Calculations on CoO(OH)·H2O in Cm with r2SCAN+rVV10 yield a ΔHf of -1.15 eV atom⁻¹. As measured, Co(OH)3 (phase not stated) has a formation enthalpy of -174.6 kcal/mol (298 K).
With r2SCAN+D4, we obtain for (P4N4Br8)(Br2)2 in P-1 a magnetic moment of 0.00 Bohr magnetons per atom.
Calculations on Cu4CrSe4 in I-42m with DFT (r2SCAN) yield a ΔHf of -0.29 eV atom⁻¹.
Calculations on Bi2SiO5 in C2/m with DFT (r2SCAN) yield a density ρ of 8.10 g cm⁻³ and an atomisation energy per atom of 4.87 eV atom⁻¹.
With hybrid DFT (HSE06), we obtain for Na2H(BH4) in I-42d a computed Eg (direct) of 5.60 eV.
With hybrid DFT (HSE06), we obtain for Cs4NiSn4 in C2/c a computed Eg (direct) of 0.62 eV.
With DFT (PBE), we obtain for Pb2HfO4 in C2/c a ΔHf of -2.07 eV atom⁻¹.
Calculations on CuPt-ordered InAlP2 in R3m with HSEsol yield a ΔHf of -0.49 eV atom⁻¹.
Calculations on CsCr5Te8 in C2/m with DFT (r2SCAN) yield a density ρ of 5.94 g cm⁻³, a ΔE vs. competing phases of -15 meV/atom, an atomisation energy per atom of 3.18 eV atom⁻¹ and a density of states at the Fermi level of 0.19 per eV per atom.
Calculations on Sc2TaVC4 in P6_3/mmc with DFT (r2SCAN) yield a volume per atom of 11.2 Å³ per atom.
Calculations on BaGd2O4 in Cmcm with DFT (PBE) yield a computed Eg of 2.81 eV.
With DFT (r2SCAN), we obtain for defect chalcopyrite CdAl2S4 in I-4 a volume per atom of 22.8 Å³ per atom. Measurements on CdAl2S4 (I-4) find a volume of 22.82 Å³/atom (diffraction).
Calculations on tetragonal double perovskite Sr2CdWO6 in I4/m with hybrid DFT (HSE06) yield a computed Eg (direct) of 4.63 eV.
With DFT (r2SCAN), we obtain for Cd3Mn2S5 in I-4m2 a ΔHf of -0.93 eV atom⁻¹.
With DFT (PBE), we obtain for NiH in F-43m a volume per atom of 7.0 Å³ per atom.
With hybrid DFT (HSE06), we obtain for CuIrS2 in Pnma a computed Eg of 1.43 eV.